Task: estimate the HSE06 result for Mo2VTi2 in R-3m.
Answer: calculated band-gap energy 0.00 eV

Task: estimate the HSE06 result for GeCu2O4 in C2/c.
Answer: a-axis length 7.863 Å, cell parameter along the b axis 7.864 Å and length of lattice vector c 9.919 Å

Task: estimate the PBEsol result for ZnLi2SiSeSTe2 in P1.
Answer: mean electronic dielectric constant ε∞ 6.708 and static refractive index n(0) averaged over directions 2.590

Task: estimate the SevenNet-0 (machine-learned potential) result for the (010) surface plane of Ti2HfSb in Cmcm (10.0 Å thick film).
Answer: surface energy σ 1.26 J/m2

Task: estimate the PBEsol result for Sn4NiMn in I422.
Answer: density of states within about 0.4 eV of the Fermi energy 0.644 states/eV per atom, spin polarization P close to the Fermi level -26.46 %, largest local spin magnetic moment μ_spin 2.210 μB and formation energy referenced to the I4/mcm phases of NiSn2 and MnSn2 11.58 meV per atom

Task: estimate the HSE06 result for the (001) surface plane of In2IrBa in Cmcm (16.1 Å thick film).
Answer: electron work function 3.45 eV

Task: estimate the vdW-DF3-opt2 result for beta-MoB in Cmcm (remark: doubtful: it includes the strain energy of another functional's geometry).
Answer: formation energy -0.50 eV per atom
When MoB (I41/amd) is measured, the formation enthalpy is -103.9 kJ/mol (powder, 298 K).

Task: estimate the r2SCAN+SOC result for Ir2Ta in I4_1/amd.
Answer: density of states within about 0.4 eV of the Fermi energy 0.455 states/eV per atom

Task: estimate the OFR2 result for a neutral missing Pd atom (site 4 of 5) in Sn3Pd12Nb in P4/mmm (32-atom supercell, elemental reference states) (remark: doubtful: it includes the strain energy of another functional's geometry).
Answer: formation energy E_f 1.93 eV

Task: estimate the r2SCAN result for Re substituting for Lu in fergusonite LuNbO4 in C2/c (1 in 4) (remark: doubtful: two programs disagree under PBEsol).
Answer: largest local spin magnetic moment μ_spin 1.234 μB

Task: estimate the HSE06 result for Ba4Mg4PbGe3 in I4mm.
Answer: formation energy -0.60 eV per atom

Task: estimate the TM result for MnFeSn4 in I422.
Answer: net magnetization 0.59 μB per atom

Q: What does PBEsol give for a substitutional Au impurity in alpha-titanium (1 out of 36)?
A: The density of states within about 0.4 eV of the Fermi energy is 1.290 states/eV per atom.

Q: What does r2SCAN give for Cd on the Zn site in ZnCuNiSr in R3m (1 out of 8)?
A: The density of states within about 0.4 eV of the Fermi energy is 0.481 states/eV per atom.

Task: estimate the PBEsol result for Sr on the La site in LaBaNO in R3m (1 out of 7) (remark: doubtful).
Answer: total spin moment ms of the cell 0.567 μB and largest local spin magnetic moment μ_spin 0.064 μB

Q: What does SCAN+rVV10 give for the (10-11) surface of Li4BaBi2 in R-3m (12.4 Å film) (remark: doubtful: it includes the strain energy of another functional's geometry)?
A: The surface energy σ is 0.52 J/m2.

Task: estimate the HSE06 result for a neutral missing Nb atom in AlNbC in P4/nmm (48-atom supercell, elemental reference states) (remark: doubtful: it includes the strain energy of another functional's geometry).
Answer: formation energy E_f 3.76 eV

Q: What does HSE06 give for a neutral missing N atom in HfSc2N2 in R-3m (calculated in a cell of 35 atoms)?
A: The density of states within about 0.4 eV of the Fermi energy is 0.457 states/eV per atom.

Task: estimate the HSE06 result for V4PS8 in F-43m.
Answer: density of states within about 0.4 eV of the Fermi energy 0.175 states/eV per atom, spin polarization P close to the Fermi level -35.52 % and largest local spin magnetic moment μ_spin 1.025 μB

Task: estimate the HLE17 result for a neutral Li interstitial in SnZrHf2Se8 in P2/m (calculated in a cell of 24 atoms).
Answer: density of states within about 0.4 eV of the Fermi energy 0.214 states/eV per atom

Task: estimate the vdW-DF-cx result for IrMnCaO4 in P2/m.
Answer: average volume per atom 12.2 Å3/atom

Task: estimate the HSE12 result for a (010) film of BaSr2FeO5 (about 12 Å thick (on the ordered crystal's own axes)) (remark: doubtful: this k-mesh is coarse for a metal).
Answer: electron work function 4.57 eV

Q: What does r2SCAN give for Ga on the Ti site (6-fold site) in ε-titanium monoxide (1 out of 18)?
A: The density of states within about 0.4 eV of the Fermi energy is 0.158 states/eV per atom.

Task: estimate the PBEsol result for the (101) surface plane of BiCu2Sc2 in P4/mbm (10.0 Å thick film).
Answer: density of states within about 0.2 eV of the Fermi energy 0.690 states/eV per atom

Q: What does PBEsol give for Fe4TaHf3 in P4/mmm?
A: The net magnetization is 0.12 μB per atom.

Q: What does HISS give for Rh4YGe2 in P4_2/mnm?
A: The density of states within about 0.4 eV of the Fermi energy is 0.408 states/eV per atom.

Q: What does optB88-vdW give for the (001) surface of Hf8Al in I4/mmm (6.4 Å film)?
A: The density of states within about 0.2 eV of the Fermi energy is 1.120 states/eV per atom.

Q: What does r2SCAN+D3(BJ)-ATM give for a neutral Sr vacancy in NaSr3TaO6 in R-3c (44-atom cell, from the pure elements)?
A: The formation energy E_f is 9.50 eV.

Task: estimate the PBEsol result for Si on the Ge site in thortveitite-type indium germanate (doped with 10% silicon).
Answer: calculated maximum bandgap in the neighbourhood of the Fermi energy 2.097 eV and calculated HOMO-LUMO gap 2.097 eV
When undoped In2Ge2O7 (C2/m) is measured, the band gap is 4.43 eV.

Task: estimate the PBEsol result for a (010) thin film of TlF (thallium fluoride) (thickness of about 9 Å, with substitution of the outermost Tl by K).
Answer: E_vac − E_VBM 4.79 eV

Task: estimate the HSE06 result for Sc2N in R-3m.
Answer: density of states within about 0.4 eV of the Fermi energy 0.563 states/eV per atom

Q: What does PET-OMat-S (machine-learned potential) give for Al4Ag5 in I4/mmm?
A: The stiffness matrix element C44 is 28.00 GPa, the highest zone-center phonon frequency of the computed cell is 287.4 cm⁻¹, the Poisson's ratio (Hill) is 0.377, the isotropic aggregate VP is 4.131 km/s, the vt (polycrystal) is 1.837 km/s and the ΘD (elastic) is 240.7 K.